Calculated properties

DFT (LDA) predicts that SnBrI (space group #156) (constrained to the PbBrI lattice) has an elastic stiffness constant C33 of 18.80 GPa and an elastic stiffness constant C44 of 8.16 GPa.
DFT-PBE gives ordered Co2Ge0.5Si0.5 (space group #187) a mass per unit volume of 8.374 g/cm³, a mean nearest-neighbour distance of 2.327 Å, a lattice parameter a of 3.944 Å, a unit-cell edge length c of 4.953 Å and a first-shell ⟨d⟩ at the Co site of 2.536 Å.
MACE-MPA-0 (machine-learned potential) gives yttrium scandate (space group #194) a bulk modulus B_0 of 140 GPa.
MACE-MPA-0 (machine-learned potential) gives MgZn5O6 (space group #146) a formation energy of -1.8 eV per atom.
Measurements on LaB6 (Pm-3m) find a Young's modulus of 478 GPa (CaB6 type), a C11 of 474 GPa (single crystal, 200 K, ultrasonic), a C12 of 18 GPa (single crystal, 200 K, ultrasonic) and a C44 of 84 GPa (single crystal, 200 K, ultrasonic). BLYP predicts that lanthanum hexaboride (space group #221) has a density of states within about 0.2 eV of the Fermi energy of 0.148 states/eV per atom, an arithmetic mean of the Voigt and Reuss shear moduli of 125.4 GPa, a Hill-averaged Young's modulus of 300.2 GPa, an elastic stiffness constant C11 of 445.1 GPa, an elastic stiffness constant C12 of 24.84 GPa and an elastic stiffness constant C44 of 87.60 GPa.
revTPSS predicts that Nb3VO8 (space group Cmmm) (remark: doubtful: it includes the strain energy of another functional's geometry) has a formation energy of -2.5 eV per atom.
CHGNet 0.3.0+D3(BJ) (machine-learned potential) predicts that perovskite KNiF3 (space group Pm-3m) has a lowest zone-center optical phonon frequency (negative if imaginary) of 118.4 cm⁻¹.
DFT-r2SCAN predicts that a two-dimensional crystal of HfSSe (biaxially strained in plane by +1%) has an electron affinity (EA) of 4.9 eV.
DFT-PBEsol gives ZrPtGe (space group #215) a mass per unit volume of 9.853 g/cm³, a mean nearest-neighbour distance of 2.686 Å and a lattice parameter a of 6.231 Å.
Experiment gives HgS (phase not stated) a density of 8.1 g/cm³. DFT-r2SCAN gives wurtzite mercury sulfide (hexagonal wurtzite as starting point) a mass per unit volume of 7.374 g/cm³, a mean nearest-neighbour distance of 2.569 Å, a lattice parameter a of 4.201 Å, a unit-cell edge length c of 6.854 Å and a shortest Hg nearest-neighbor distance of 2.569 Å.
Experiment gives SrTiO3 (cubic perovskite) a smallest direct gap of 3.75 eV (298 K, Gamma-Gamma). DFT-HSE06 predicts that strontium titanate (space group #160) has a computed E_g^dir of 3.768 eV.
r²SCAN+rVV10 predicts that ordered In0.25Ga0.75Se (space group #156) (biaxially strained by +1% in the (0001) plane) has a cell volume per atom of 26 Å³ per atom.
When HfO2 (P21/c) is measured, the highest zone-centre phonon is 773 cm⁻¹ (Raman scattering). revTPSS predicts that t-hafnium oxide (remark: without LO-TO splitting) has a highest Γ-point phonon frequency of 667 cm⁻¹.
DFT-r2SCAN predicts that AuBO2 (space group #156) has a lowest zone-center optical phonon frequency (negative if imaginary) of -209.2 cm⁻¹.
DFT-PBE gives PbGe (space group I-4m2) a density of states within about 0.2 eV of the Fermi energy of 0.550 states/eV per atom and an average Fermi velocity of 11.18 10⁵ m/s.
optB88-vdW gives Hf2TiS6 (space group #164) (biaxially strained by +1.6% in the (0001) plane) a computed band gap of 0.3 eV.